Computed values

We ran PBE on sphalerite zinc(II) selenide (+0.8% (001) biaxial strain) (remark: without LO-TO splitting) and found that its highest Γ-point phonon frequency is 211 1/cm. In experiments on unstrained ZnSe (zinc blende, F-43m), the highest zone-centre phonon is 205 cm⁻¹ (powder, 300 K, Raman scattering).
When α-calcium fluoride is calculated with LDA, the Poisson's ratio from the Hill-averaged bulk and shear moduli is 0.298, the longitudinal wave velocity of the polycrystalline aggregate is 6.934 km/s, the speed of sound (shear waves, polycrystal) is 3.720 km/s and the Debye temperature derived from elastic moduli is 531.6 K. As measured, CaF2 (Fm-3m) has a Poisson's ratio of 0.28 (single crystal, typical value), a longitudinal speed of sound of 6.674 km/s (fluorite, 295.5 K, Hill average of single-crystal constants, pulse ultrasonic), a transverse speed of sound of 3.62 km/s (fluorite, isotropic polycrystalline average) and a Debye temperature of 470 K (calorimetric, Debye fit near T = 0.3 theta).
When Ti₂TaC₃ (titanium tantalum carbide) (P-3m1) is calculated with optB86b-vdW, the V/N is 10.5 A^3/atom.
When YB₆ (yttrium hexaboride) (Pm-3m) is calculated with PBEsol, the a-axis lattice constant is 4.076 Å, the theoretical density is 3.771 g cm⁻³, the average nearest-neighbor distance ⟨dNN⟩ is 1.817 Å, the shortest Y–neighbor distance in the first coordination shell is 2.994 Å and the longest Y–X distance (X = first-shell neighbor) is 2.994 Å. In experiments on YB6 (Pm-3m), a = 4.1 Å (cubic) and the density is 3.72 g/cm³ (cubic).
When MgBe₂P₂ (magnesium beryllium phosphide) (P-3m1) is calculated with optB88-vdW, the heat of formation is -0.58 eV per atom.
We ran PET-OMAD-S (machine-learned potential) on intermetallic La₃Zn₂Ag (P-3m1) and found that its V/N is 25.6 A^3/atom.
We ran rev-vdW-DF2 on AlBN2 (Cm) (+0.5% biaxial strain in the (001) plane) and found that its longest Al–X distance (X = first-shell neighbor) is 1.924 Å and its out-of-plane strain normal to (001) is -0.146 %.
We ran r²SCAN on WMoC (tungsten molybdenum carbide) (P3m1) and found that its N(E) within ~0.2 eV of EF is 0.466 states/eV per atom, its ⟨vF⟩ is 6.581 10⁵ m/s, its Voigt–Reuss–Hill shear modulus is 161.2 GPa, its modulus of elasticity (Hill average) is 412.0 GPa, its elastic stiffness coefficient c11 is 523.1 GPa and its elastic stiffness coefficient c12 is 148.7 GPa.
When ScAlN₂ (scandium aluminum nitride) (R3m) (+1% [1-100] uniaxial strain) is calculated with PBEsol, the Voigt–Reuss–Hill shear modulus is 57.11 GPa, the modulus of elasticity (Hill average) is 153.5 GPa, the energy difference ΔE with respect to the unstrained lattice is 0.724 meV per atom, the uniaxial stress σ (positive in tension) is 1.984 GPa and the Poisson's ratio from the Hill-averaged bulk and shear moduli is 0.344.
We ran r²SCAN on NaNGeO (R3m) and found that its directionally averaged hole effective mass (harmonic mean) is 1.373 m_e.
When MoSi2-type Ti₂Pd (I4/mmm) is calculated with MEAM (force field) (remark: doubtful: it relaxed to a cell whose proportions differ from the given one's by over 8%), the lowest zone-centre optic mode frequency (negative when imaginary) is 188.4 1/cm.
We ran PBEsol on B2 ScMg (Pm-3m) and found that its N(E) within ~0.2 eV of EF is 1.219 states/eV per atom, its ⟨vF⟩ is 3.091 10⁵ m/s, its isotropically averaged Drude plasma energy is 4.293 eV and its direction-averaged ρλ is 9.921 10⁻¹⁶ Ω m².